## GeZr2O6 (C222)
MACE-MPA-0 (machine-learned potential) results
mean atomic volume: 23.1 A^3/atom

## chalcopyrite CdGeP2 (I-42d), +1.5% uniaxial strain along [100]
r2SCAN results
mean atomic volume: 22.6 A^3/atom
experiment: unstrained CdGeP2 (I-42d): volume = 22.15 Å³/atom (diffraction)

## Sr2Zr2OSe5 (Amm2)
PBE results
mean atomic volume: 27.3 A^3/atom

## Cd4As2S (P3m1), -1% biaxial strain in the (0001) plane
MACE-MPA-0 (machine-learned potential) results
mean atomic volume: 30.2 A^3/atom

## TaNbN2 (P-6m2), +3% biaxial strain in the (11-20) plane
PET-MAD-S 1.6 (machine-learned potential) results
mean atomic volume: 11.1 A^3/atom

## SnSSe (R3m)
LDA results
remark: doubtful: it relaxed to a cell whose proportions differ from the given one's by over 8%
mean atomic volume: 21.8 A^3/atom

## Li2MnO2 (P-3m1)
PBEsol results
mean atomic volume: 9.1 A^3/atom
experiment: volume = 9.38 Å³/atom (diffraction)

## Rb2Co3MnF12 (R-3m)
PBE+U results
mean atomic volume: 15.9 A^3/atom

## cinnabar-type cadmium(II) telluride (P3_121), +1.5% biaxial strain in the (0001) plane
r2SCAN results
mean atomic volume: 31.9 A^3/atom
experiment: unstrained CdTe (F-43m): volume = 34.01 Å³/atom (diffraction)

## KMnI3 (P6_3/mmc)
PW91+U results
mean atomic volume: 41.0 A^3/atom

## alpha-Si3N4 (P31c), -1.6% biaxial strain in the (10-10) plane
MACE-MPA-0 (machine-learned potential) results
mean atomic volume: 10.4 A^3/atom
experiment: unstrained Si3N4 (P31c): volume = 10.49 Å³/atom (diffraction)

## barium titanium trisulfide (R3m)
PBE results
mean atomic volume: 23.0 A^3/atom
experiment: BaTiS3 (P63/mmc): volume = 22.92 Å³/atom (diffraction)

## CdSnGe2O7 (C2), -0.8% biaxial strain in the (001) plane
LDA results
mean atomic volume: 12.6 A^3/atom

## SnWO5 (I4mm), at 1.5 GPa
PBEsol results
mean atomic volume: 18.4 A^3/atom

## CdZnAsI (R3m), -1% biaxial strain in the (0001) plane
PBEsol results
mean atomic volume: 29.9 A^3/atom

## Pb2SSe (C2/m), +1% biaxial strain in the (001) plane
PBEsol results
mean atomic volume: 27.4 A^3/atom